Calculations on Cs2MgSn3Se8 (P212121) with PBEsol yield a lattice constant a of 7.884 Å, a lattice constant b of 12.643 Å and a lattice constant c of 18.478 Å. As measured, it has a = 7.905, b = 12.766, c = 18.474 Å (293 K, diffraction, on the paper's own axes).